First-principles data

- As2S2Se (R-3m): rVV10 (remark: without LO-TO splitting) top zone-centre optical mode 302 cm⁻¹
- La3GaO (Pm-3m), on the lattice of La3AlO: r2SCAN meta-GGA DOS within ~0.2 eV of E_F 0.581 states/eV per atom
- GaAl3As3Sb (R3m): r2SCAN-L V/N 24.4 Å³ per atom
- Ag2ScInBr6 (R3): DFT (PBEsol) elastic stiffness coefficient c13 24.75 GPa, elastic stiffness coefficient c33 40.87 GPa, elastic stiffness coefficient c44 7.28 GPa, ν_H 0.398, isotropic aggregate V_P 2.760 km s⁻¹, polycrystalline transverse sound velocity 1.134 km s⁻¹
- KZnSH (R-3m): PET-MAD-S 1.6 (machine-learned potential) E_f -0.82 eV/atom
- Zr3W3Ge2Si (P-62m): rMS-RPBEl E_f -0.49 eV/atom
- Ti4RuCu3 (P4mm): DFT (PBEsol) elastic stiffness coefficient c33 184.4 GPa, elastic stiffness coefficient c44 92.91 GPa, ν_H 0.338, isotropic aggregate V_P 5.660 km s⁻¹, polycrystalline transverse sound velocity 2.800 km s⁻¹, Θ_D (elastic) 388.1 K
- β-Ge3N4, -2% biaxial strain in the (10-10) plane: M05-2X calculated energy band gap 7.28 eV
- CdSn2As2 (R-3m), +3% shear strain between [11-20] and [1-100]: SevenNet-0 (machine-learned potential) (remark: without LO-TO splitting) top zone-centre optical mode 157 cm⁻¹
- RhBr3 (C2/m), at 2 GPa: HSE06+D3 (remark: without LO-TO splitting) top zone-centre optical mode 277 cm⁻¹
- Ba3Ti2O7 (Fmm2): HSE06 hybrid DFT calculated E_g (direct) 3.788 eV
- Ga2AlN3 (P3m1), at 20 GPa: QSGW calculated E_g (direct) 5.226 eV [experiment: Ga2AlN3 (alloy, P63mc): band gap = 4.09 eV (film, photoluminescence peak)]